Calculated properties

Calculations on CoRhFe₂ (P4/mmm) (+2.25% [100]/[001] shear strain) with PW91 yield an electronic DOS in a window of about ±0.2 eV centered on the Fermi energy of 0.890 states/eV per atom, a Fermi-surface average of vF of 2.753 10⁵ m/s, a spin polarization near EF of -65.21 % and a maximum site-projected spin moment of 2.875 μB.
In experiments on MoSSe (P3m1), the band gap is 1.96 eV (film, 1 layer, 13 K, scanning tunnelling spectroscopy). With rVV10, we obtain for MoSSe (P-3m1) a calculated bandgap of 0.6 eV.
With r²SCAN, we obtain for ZnSiN₂ (P3m1) an electron band mass of 0.25 m0.
Calculations on NbLaBa₂S₆ (C2/m) (+0.8% (001) biaxial strain) with HSE06@PBE yield a calculated minimum direct band gap of 1.853 eV.
With GGA-PBE, we obtain for ordered NbW₀.₅Mo₁.₅ (Cmm2) (-3% (001) biaxial strain) a calculated bandgap of 0.0 eV.
Calculations on CuPt-ordered Ga₀.₅Al₀.₅As with GFN1-xTB (tight binding) yield a min. optical phonon freq. at Γ (imag. as negative) of 44.17 cm-1.
Calculations on alpha-SnCsBr₃ (+2.4% (001) biaxial strain) with GGA-PBEsol yield a V/N of 40 Å^3/atom.
Calculations on ordered W₀.₅Mo₀.₅O₃ (Cmm2) (under uniaxial strain of +2% in the [100] direction) with vdW-DF-C09 yield a calculated bandgap of 1.3 eV.
With vdW-DF-cx, we obtain for Co₂VTiSi₂ (Pmc2₁) an electronic DOS in a window of about ±0.4 eV centered on the Fermi energy of 0.776 states/eV per atom.
With HSE06, we obtain for ScY₃O₆ (R3) a calculated bandgap of 6.2 eV.
With GFN1-xTB (tight binding), we obtain for wurtzite Si₀.₅Ge₀.₅ (P6₃mc) a V/N of 23 Å^3/atom.
With GGA-PBE, we obtain for InAlGa₆P₈ (Pm) (under uniaxial strain of +0.8% in the [010] direction) an electron band mass of 0.12 m0.